When AgBiCl6Cs2 (Fm-3m) is measured, the C44 is 8.55 GPa (single crystal, 293 K, Brillouin light scattering). Calculations on AgBiCl$_6$Cs$_2$ double perovskite (#225) with revPBE+D3 yield an elastic constant C$_{33}$ of 38.7 GPa, an elastic constant C$_{44}$ of 8.1 GPa and an elastic constant C$_{66}$ of 8.1 GPa.
With r²SCAN0, we obtain for BaV2O6·H2O (P212121) an elastic constant C$_{33}$ of 34.4 GPa, an elastic constant C$_{44}$ of 15.7 GPa and an elastic constant C$_{66}$ of 28.9 GPa.
In experiments on BrNa (Fm-3m), the C44 is 9.7 GPa (rock-salt, single crystal, 293 K). With r²SCANh, we obtain for rock-salt BrNa (#225) an elastic constant C$_{33}$ of 46.7 GPa, an elastic constant C$_{44}$ of 10.9 GPa and an elastic constant C$_{66}$ of 10.9 GPa.
As measured, ClNa (Fm-3m) has a C44 of 12.8 GPa (293 K) and a C66 of 12.8 GPa (single crystal). With AM05, we obtain for ClNa an elastic constant C$_{33}$ of 45.9 GPa, an elastic constant C$_{44}$ of 11.9 GPa and an elastic constant C$_{66}$ of 11.9 GPa.
With r²SCAN+D3, we obtain for AlLiO$_6$Si$_2$ (#15) an elastic constant C$_{33}$ of 292 GPa, an elastic constant C$_{44}$ of 105 GPa and an elastic constant C$_{66}$ of 87.4 GPa.
In the lab, Ho (P63/mmc) shows a C33 of 79.6 GPa (hexagonal, single crystal, 298 K) and a C44 of 25.9 GPa (single crystal). Calculations on hcp Ho (#194) with revTPSS yield an elastic constant C$_{33}$ of 93.4 GPa, an elastic constant C$_{44}$ of 28.9 GPa and an elastic constant C$_{66}$ of 28.9 GPa.
As measured, Lu (P63/mmc) has a C33 of 80.9 GPa (295 K, measured values compiled by Hearmon), a C44 of 26.79 GPa (hcp, single crystal, 300 K, adiabatic) and a C66 of 28.5 GPa (hcp, single crystal, 147.4 K). Calculations on Lu (P63/mmc) with r²SCAN0 yield an elastic constant C$_{33}$ of 129 GPa, an elastic constant C$_{44}$ of 41.4 GPa and an elastic constant C$_{66}$ of 37.0 GPa.
Calculations on spinel CdCr$_2$Se$_4$ (#227) with r²SCAN+D3 (remark: D3 may have made this false) yield an elastic constant C$_{33}$ of 99.7 GPa, an elastic constant C$_{44}$ of 37.7 GPa and an elastic constant C$_{66}$ of 37.7 GPa.
With BEEF-vdW, we obtain for L12 AlZr$_3$ an elastic constant C$_{33}$ of 149 GPa, an elastic constant C$_{44}$ of 76.4 GPa and an elastic constant C$_{66}$ of 76.4 GPa.
In the lab, InSb (F-43m) shows a C44 of 30.2 GPa (cubic, single crystal, 298 K). With DFT (r2SCAN), we obtain for zinc-blende InSb (F-43m) an elastic constant C$_{33}$ of 63.5 GPa, an elastic constant C$_{44}$ of 29.5 GPa and an elastic constant C$_{66}$ of 29.5 GPa.
With revTPSS, we obtain for B$_4$Re (#194) an elastic constant C$_{33}$ of 1050 GPa, an elastic constant C$_{44}$ of 187 GPa and an elastic constant C$_{66}$ of 226 GPa.
When YAl3(BO3)4 (R32) is measured, the C33 is 270.9 GPa (295 K, ultrasonic pulse-echo) and the C44 is 74.9 GPa (295 K, ultrasonic pulse-echo). With r²SCAN+D4, we obtain for YAB (YAl3(BO3)4) (R32) an elastic constant C$_{33}$ of 278 GPa, an elastic constant C$_{44}$ of 76.8 GPa and an elastic constant C$_{66}$ of 104 GPa.
As measured, NiZr2 (I4/mcm) has a C33 of 144.8 GPa (single crystal, 293 K), a C44 of 23.99 GPa (single crystal, 293 K) and a C66 of 9.66 GPa (single crystal, 293 K). With rVV10, we obtain for CuAl2-type NiZr$_2$ an elastic constant C$_{33}$ of 160 GPa, an elastic constant C$_{44}$ of 24.1 GPa and an elastic constant C$_{66}$ of 9.7 GPa.
As measured, SrClF (P4/nmm) has a C33 of 76.8 GPa (ultrasonic and Brillouin scattering), a C44 of 28.7 GPa (ultrasonic and Brillouin scattering) and a C66 of 31.5 GPa (ultrasonic and Brillouin scattering). With r²SCAN+D3, we obtain for matlockite-type SrClF (P4/nmm) an elastic constant C$_{33}$ of 80.3 GPa, an elastic constant C$_{44}$ of 31.1 GPa and an elastic constant C$_{66}$ of 33.5 GPa.
With HSE06+D3, we obtain for AlGdO$_3$ perovskite (#62) an elastic constant C$_{33}$ of 416 GPa, an elastic constant C$_{44}$ of 156 GPa and an elastic constant C$_{66}$ of 167 GPa.
With r²SCAN+D4, we obtain for RuB2-type B$_2$Os an elastic constant C$_{33}$ of 806 GPa, an elastic constant C$_{44}$ of 198 GPa and an elastic constant C$_{66}$ of 210 GPa.